{"compound": "Ta2Si3C5", "space_group": "P3m1", "system": "-0.75% uniaxial strain along [0001]", "method": "HSE06 hybrid DFT", "average volume per atom [Å³/atom]": 11.8}
{"compound": "Hf2ZrTi3N6 (hafnium zirconium titanium nitride)", "space_group": "No. 12", "system": "at 12 GPa", "method": "HSEsol+SOC", "average volume per atom [Å³/atom]": 9.9}
{"compound": "MgTaN2 (magnesium tantalum nitride)", "space_group": "No. 141", "method": "r2SCAN meta-GGA", "average volume per atom [Å³/atom]": 10.2}
{"compound": "PdPt3S4 (palladium platinum sulfide)", "space_group": "No. 12", "method": "HSE06 hybrid DFT", "average volume per atom [Å³/atom]": 16.9}
{"compound": "BiSb3 (bismuth antimonide)", "space_group": "No. 166", "method": "r2SCAN+rVV10", "average volume per atom [Å³/atom]": 32.4}
{"compound": "Y4BiAsO4", "space_group": "Cmmm", "method": "HSE06 hybrid DFT", "average volume per atom [Å³/atom]": 19.1}
{"compound": "YNiZnSi2 (yttrium nickel zinc silicide)", "space_group": "No. 119", "method": "HSE06 hybrid DFT", "average volume per atom [Å³/atom]": 15.7}
{"compound": "beta-Co2As2O7", "space_group": "C2/m", "system": "at 15 GPa", "method": "SevenNet-0 (machine-learned potential)", "average volume per atom [Å³/atom]": 10.8, "experimental value": "Co2As2O7 (P-1) at ambient pressure: volume 11.81 Å³/atom (295 K, diffraction)"}
{"compound": "V-Ni compound V4Ni", "space_group": "No. 12", "system": "+3% biaxial strain in the (001) plane", "method": "r2SCAN meta-GGA", "average volume per atom [Å³/atom]": 13.0}
{"compound": "BaCaPt2N2 (barium calcium platinum nitride)", "space_group": "No. 115", "method": "DFT-LDA", "average volume per atom [Å³/atom]": 17.8}
{"compound": "Lu2BiAsO8", "space_group": "No. 5", "system": "-2.4% biaxial strain in the (001) plane", "method": "r2SCAN meta-GGA", "average volume per atom [Å³/atom]": 11.7}
{"compound": "Cd2Mg2SeTe3", "space_group": "No. 160", "method": "GGA-PBEsol", "average volume per atom [Å³/atom]": 32.0}
{"compound": "Sr2MnWO6 (strontium manganese tungsten oxide)", "space_group": "No. 87", "method": "HSE06 hybrid DFT", "remark": "not the ground state", "average volume per atom [Å³/atom]": 12.9, "experimental value": "Sr2MnWO6 (P21/c): volume 12.92 Å³/atom (diffraction)"}
{"compound": "γ-molybdenum monocarbide", "space_group": "No. 187", "system": "+2% biaxial strain in the (0001) plane", "method": "HSE06 hybrid DFT", "average volume per atom [Å³/atom]": 10.5}
{"compound": "Mn-Fe-Co-Ga compound Mn8FeCoGa2", "space_group": "No. 2", "method": "GGA-PBEsol", "remark": "doubtful", "average volume per atom [Å³/atom]": 11.2}
{"compound": "TaNi2", "space_group": "I4/mmm", "method": "MACE-MPA-0 (machine-learned potential)", "average volume per atom [Å³/atom]": 13.4, "experimental value": "volume 13.23 Å³/atom (diffraction)"}
{"compound": "CsLiGeF6", "space_group": "No. 149", "method": "PET-MAD-S 1.6 (machine-learned potential)", "average volume per atom [Å³/atom]": 16.6}
{"compound": "BaTiNb2O8 (barium titanium niobium oxide)", "space_group": "No. 164", "method": "r2SCAN meta-GGA", "average volume per atom [Å³/atom]": 17.0}
{"compound": "Sn4SSe2Te", "space_group": "Cmmm", "method": "SevenNet-0 (machine-learned potential)", "average volume per atom [Å³/atom]": 28.2}
{"compound": "orthorhombic copper germanide", "system": "+1% biaxial strain in the (010) plane", "method": "r2SCAN meta-GGA", "average volume per atom [Å³/atom]": 12.5}
{"compound": "Y4NS3", "space_group": "No. 139", "method": "BEEF-vdW", "average volume per atom [Å³/atom]": 19.9}
{"compound": "LiZrSe2 (lithium zirconium selenide)", "space_group": "No. 164", "method": "HSE06 hybrid DFT", "average volume per atom [Å³/atom]": 19.9}
{"compound": "Sc2PN", "space_group": "P4/mmm", "system": "at 1.5 GPa", "method": "HSE06 hybrid DFT", "average volume per atom [Å³/atom]": 15.0}
{"compound": "Zr-Ni-Au compound ZrNi4Au", "space_group": "No. 216", "method": "r2SCAN-L", "average volume per atom [Å³/atom]": 13.2}
{"compound": "InGa4AlP6 (indium gallium aluminum phosphide)", "space_group": "No. 156", "method": "PET-OMat-S (machine-learned potential)", "average volume per atom [Å³/atom]": 21.8}
{"compound": "Ag2ZnTiTe4 (silver zinc titanium telluride)", "space_group": "No. 82", "method": "GGA-PBEsol", "average volume per atom [Å³/atom]": 29.7}
{"compound": "PdAgO2", "space_group": "Pmmm", "system": "-1% biaxial strain in the (001) plane", "method": "BEEF-vdW", "average volume per atom [Å³/atom]": 14.3}
{"compound": "Na3SeF", "space_group": "No. 221", "method": "PBEsol+D3", "average volume per atom [Å³/atom]": 17.7}
{"compound": "Ta2WGeSi5", "space_group": "No. 5", "method": "PET-OMat-S (machine-learned potential)", "average volume per atom [Å³/atom]": 14.6}
{"compound": "Ti-Mo-Cu compound Ti3MoCu2", "space_group": "No. 164", "method": "PET-OMat-S (machine-learned potential)", "average volume per atom [Å³/atom]": 14.9}
{"compound": "BaMgAsH", "space_group": "P4/nmm", "method": "HSE06 hybrid DFT", "average volume per atom [Å³/atom]": 23.1}
{"compound": "Y2PtAg", "space_group": "Amm2", "method": "r2SCAN meta-GGA", "average volume per atom [Å³/atom]": 23.2}